| crystal | space group | system | theory | remark | CBM depth below vacuum [eV] | experiment |
|---|---|---|---|---|---|---|
| SnPtSe4 | P2/m | sheet, 2 layers | PBE+D3(BJ) | - | 4.63 | - |
| Bi₂SSeTe | R3m | free-standing 2D crystal, 1 layer | PBE+D3(BJ) | doubtful | 4.93 | - |
| SnGe | F-43m | (110) surface, 10.8 Å film, hydrogen-capped | DFT-PBE | - | 4.22 | - |
| GeSnSSe | R3m | (11-20) surface, 8.0 Å film | DFT (LDA) | - | 4.00 | - |
| Cs₂PdI₆ (100) | I4/mmm | 9.2 Å film | DFT-PBE | - | 4.92 | - |
| Li2LuBiS4 | C2/m | (010) surface, 5.8 Å film | DFT-PBEsol | - | 4.22 | - |
| Ge₃C (11-20) | P3m1 | 7.2 Å film | revPBE+D3(BJ) | - | 4.30 | - |
| ordered Cs₀.₅Li₀.₅Br (100) | P4/nmm | 13.1 Å film | DFT-PBE | - | 1.74 | - |
| w-indium(III) nitride (10-10) | - | 12.4 Å film | DFT (r2SCAN) | - | 4.92 | InN (P63mc): electron affinity 5.8 eV (approximate) |
| Al₂CTe (11-20) | R3m | 5.4 Å film | DFT-PBEsol | - | 4.26 | - |
| silver(I) chloride (AgCl) | - | thin (001)-oriented layer, about 11 Å thick, with Li for the outermost Ag | r2SCAN+rVV10 | - | 2.93 | - |
| ordered GaAs₀.₅Sb₀.₅ (11-20) | P3m1 | 8.3 Å film | DFT (LDA) | - | 4.14 | - |
| BeZn₃S₃Se (11-20) | P3m1 | 7.5 Å film | PBE+D3(BJ) | - | 3.19 | - |
| germanium oxide (GeO₂) | - | thin (001)-oriented layer, about 7 Å thick, with Si for the outermost Ge | SCAN | - | 7.00 | - |
| TiSiC₂ (10-10) | P6₃mc | 5.6 Å film | DFT-PBE | - | 4.26 | - |
| zinc blende ZnTe (110) | - | 4.3 Å film | RPBE | - | 2.61 | ZnTe (F-43m): electron affinity 3.53 eV |